DFT results

Formula  Space group  Case  Functional  Remark  Calculated least direct gap [eV]  measured
demicheleite-(Cl) (BiSCl)  Pnma  -  r²SCAN+rVV10  -  2.22  band gap 1.89 eV (experimental value quoted from Springer Materials)
hexagonal perovskite Ba<sub>5</sub>Nb<sub>4</sub>O<sub>15</sub>  -  structure from r2SCAN relaxation  G0W0@HSE06  -  4.84  smallest direct gap 3.9 eV (powder, diffuse reflectance)
Th3N4  R-3m  -  rev-vdW-DF2  -  1.87  -
frankdicksonite (barium fluoride)  -  -  HSE06+D3  -  8.99  smallest direct gap 11.0 eV (far-UV reflectance)
cadmium tetraphosphide  P2<sub>1</sub>/c, no. 14  -  rVV10  -  0.63  band gap 0.91 eV
Ga2SnGeS6  Fdd2  on the r2SCAN+rVV10 structure  HISS  -  2.60  -
kotoite (magnesium orthoborate)  -  -  HSE06 hybrid DFT  -  7.61  -
yttrium platinum antimonide  F-43m, no. 216  structure from r2SCAN relaxation  B3LYP  -  0.98  band gap 0.16 eV (high-temperature resistivity)
antifluorite sodium selenide  -  -  SCAN  -  2.69  -
Cs<sub>2</sub>Hg<sub>3</sub>I<sub>8</sub>  Cm, no. 8  -  r²SCAN+D3  -  2.08  -
BaMnO3  P63mc  -  HSE06 hybrid DFT  -  3.97  -
Cs2CuNbSe4  Fddd  -  PBE0  -  3.63  -
scheelite-type PWO  I4<sub>1</sub>/a, no. 88  -  DFT (PBE)  -  3.49  optical gap 4.3 eV (exciton peak from polarized reflectivity)
Mn<sub>2</sub>ZnAs<sub>2</sub>  P-3m1, no. 164  -  HSE06 hybrid DFT  -  1.36  -
CsCeCdSe3  Cmcm  -  revTPSS  -  0.44  band gap 2.4 eV (orthorhombic)
AsI3  R-3  -  HSE06+D3  -  2.84  -
Sr<sub>3</sub>Cu<sub>2</sub>Sc<sub>2</sub>O<sub>5</sub>S<sub>2</sub>  I4/mmm, no. 139  -  vdW-DF-cx  -  1.93  optical gap 3.1 eV (at an unstated temperature)
alpha-P4S3  Pnma  -  PBE0  it relaxed far from the starting structure  4.53  -
Cd<sub>4</sub>As<sub>2</sub>I<sub>3</sub>  Pa-3, no. 205  -  HSE06, corrected for spin-orbit coupling  -  2.02  -
Ca5(BO3)3F  Cm  on the r2SCAN structure  evGW0  -  7.70  -
Cu3CdTi4O12  Im-3  -  r²SCANh  -  2.71  -
copper aluminum ditelluride  I-42d, no. 122  -  HSE06, corrected for spin-orbit coupling  -  2.02  band gap 2.06 eV (chalcopyrite, 300 K)
Cs2HgSn3Se8  P212121  -  HSE06+D3  -  1.85  band gap 1.96 eV (orthorhombic)
PbCu<sub>2</sub>O<sub>2</sub>  C2/c, no. 15  structure from r2SCAN relaxation  HSE06 with spin-orbit coupling  -  1.62  band gap 1.7 eV (powder, optical measurement)
erbium orthovanadate  I4<sub>1</sub>/amd, no. 141  -  MS2  4f levels left out  3.23  -
KAg<sub>2</sub>PS<sub>4</sub>  I-42m, no. 121  structure from r2SCAN relaxation  DD-RSH-CAM with spin-orbit coupling  -  3.44  -
defect chalcopyrite zinc gallium selenide  -  structure from r2SCAN relaxation  G0W0@HSE06  -  3.10  band gap 2.2 eV (defect chalcopyrite, 298 K, approximate)
Zn<sub>3</sub>P<sub>2</sub>S<sub>8</sub>  P-4n2, no. 118  structure from r2SCAN relaxation  DD-RSH-CAM with spin-orbit coupling  -  4.05  band gap 3.12 eV (optical)
Na2In2GeSe6  Cc  on the r2SCAN+rVV10 structure  LC-ωPBE  -  7.07  band gap 2.47 eV (powder, UV-vis-NIR diffuse reflectance)
rock-salt potassium bromide  -  -  PBE0  -  6.24  band gap 7.5 eV (NaCl structure, approximate value)
PbVO3Cl  Pnma  on the r2SCAN+rVV10 structure  DD-r²SCANH with spin-orbit coupling  -  3.79  band gap 2.25 eV (powder, diffuse reflectance)
CsTmCdTe<sub>3</sub>  Cmcm, no. 63  -  HSE06+D3  4f levels left out  2.18  band gap 2.01 eV (orthorhombic)